1. DyMnSi (Pnma): r2SCAN (remark: 4f moments left out) largest local moment 3.62 Bohr magnetons, magnetisation μ<sub>0M</sub> 0.00 T, absolute DOS spin polarization at E<sub>F</sub> 0.00 %, energy by which FM order is favored over the best competing order -132 meV per magnetic atom; vs measured: ordered moment = 9.1 μB (for Dy, give or take 0.2, at 2 K, by neutron diffraction, on a powder)
2. CoSbS (Pbca): r2SCAN magnetic moment per atom 0.00 Bohr magnetons per atom
3. MgCrF<sub>6</sub> (No. 148): the RPA on the spins' coupling (on r²SCAN+U's orbitals) (remark: too small to rank the orders) FM stabilisation energy in the random-phase approximation (RPA) -2 meV per magnetic atom
4. Ti<sub>3</sub>SbN (No. 74): r2SCAN K<sub>0</sub> 169 GPa
5. MgTe (F-43m): derived from diffusion Monte Carlo on cohesion (with LDA's fixed nodes) and from the RPA on formation and cohesion (on r²SCAN's orbitals) cohesive-energy deficit in the random-phase approximation (RPA) 0.19 eV per atom
6. Ag3V4O12 (C2): r²SCAN+U formation enthalpy -1.77 eV per atom
7. Mn<sub>5</sub>Co<sub>6</sub>Ga (No. 65): r2SCAN magnetic moment per atom 1.67 Bohr magnetons per atom
8. (213)-oriented CrAl<sub>3</sub> surface (No. 139): r2SCAN work function Φ 4.26 eV
9. BaMn<sub>2</sub>O<sub>4</sub> (No. 57): r²SCAN+U largest local moment 3.24 Bohr magnetons, magnetisation μ<sub>0M</sub> 0.00 T, energy by which FM order is favored over the best competing order -56 meV per magnetic atom
10. (100)-oriented chalcopyrite ZnSiP<sub>2</sub> surface (No. 122): r²SCAN+rVV10 specific surface energy 1.28 J m⁻²
11. CsVN<sub>2</sub> (No. 227): r2SCAN volume per atom 18.0 A^3/atom
12. MoRu<sub>2</sub> (No. 12): r2SCAN K<sub>0</sub> 306 GPa
13. TiRu<sub>3</sub>Be<sub>8</sub> (No. 156): the RPA on formation and cohesion (on r²SCAN's orbitals) (remark: from hcp Ti) ΔE<sub>f</sub>^RPA -0.424 eV per atom
14. powellite (CaMoO<sub>4</sub>): r²SCAN+rVV10 modulus of rigidity 42.6 GPa, Young's modulus 110 GPa; vs measured: shear modulus = 39.9 GPa (powellite, single crystal, 298 K, isotropic average), Young's modulus = 103 GPa
15. YIn<sub>3</sub>S<sub>6</sub> (No. 146): r2SCAN formation enthalpy -1.13 eV per atom
16. SrCa<sub>4</sub>(PO<sub>4</sub>)<sub>3</sub>F (No. 11): diffusion Monte Carlo on cohesion (with LDA's fixed nodes) cohesive energy E<sub>coh</sub> from diffusion quantum Monte Carlo 5.83 eV per atom
17. AlVMoO7 (Pnma): r²SCAN+U volume per atom 14.0 A^3/atom; vs measured: volume = 13.97 Å³/atom (293 K, diffraction)
18. ordered Sr<sub>0.5</sub>Ca<sub>0.5</sub>O<sub>2</sub> (No. 5): derived from diffusion Monte Carlo on cohesion (with LDA's fixed nodes) and from the RPA on formation and cohesion (on r²SCAN's orbitals) cohesive-energy deficit in the random-phase approximation (RPA) 0.17 eV per atom
19. (010)-oriented NaTlS<sub>3</sub> surface (No. 36): r²SCAN+rVV10 specific surface energy 0.35 J m⁻²
20. enargite (Cu<sub>3</sub>AsS<sub>4</sub>): r2SCAN K<sub>0</sub> 82 GPa
21. (101)-oriented ordered CdSiSb<sub>1.5</sub>P<sub>0.5</sub> surface (No. 5): r2SCAN specific surface energy 0.54 J m⁻²
22. Ba4OCl6 (P63mc): diffusion Monte Carlo on cohesion (with LDA's fixed nodes, against r²SCAN) cohesive energy correction ΔE<sub>coh</sub> from diffusion quantum Monte Carlo -0.05 eV per atom
23. Co<sub>21</sub>Ga<sub>2</sub>B<sub>6</sub> (No. 225): r2SCAN formation enthalpy -0.11 eV per atom
24. Ba2Ca2Sb2O (I4/mmm): r²SCAN+rVV10 crystal density 4.86 g/cm^3, energy relative to the most stable decomposition products -50 meV atom⁻¹, cohesive energy E<sub>c</sub> 4.39 eV per atom
25. Fe<sub>2</sub>Co<sub>3</sub>Al (No. 164), transition: Curie: r²SCAN linear response, Monte Carlo linear-response Curie temperature T<sub>C</sub> 1912 K
26. gamma-Be<sub>2</sub>(BO<sub>3</sub>)F: r2SCAN K<sub>0</sub> 132 GPa
27. Sr<sub>2</sub>Bi (No. 139): r2SCAN modulus of rigidity 21 GPa, Young's modulus 49 GPa
28. TiCrMn (No. 38): r2SCAN modulus of rigidity 75 GPa, Young's modulus 182 GPa
29. V<sub>3</sub>SiN (No. 63): r²SCAN+DMFT at 600 K with a fixed double counting, paramagnetic calculated paramagnetic-phase band gap from dynamical mean-field theory 0.0 eV, m*/m<sub>DFT</sub> from DMFT 1.25, DMFT Sommerfeld coefficient C<sub>el</sub>/T per formula unit 8.3 mJ/(mol K²), largest unscreened (instantaneous) local moment along one axis within DMFT 1.80 Bohr magnetons, maximum persistent local magnetic moment along one axis in the paramagnetic state (DMFT) 0.15 Bohr magnetons
30. Fe5Si (P-3m1), (10-12) surface: r2SCAN specific surface energy 2.42 J m⁻²
31. (001)-oriented Fe<sub>2</sub>Co surface (No. 139): r2SCAN work function Φ 3.85 eV
32. Cr8O21 (P-1): HSE06 calculated band gap 2.50 eV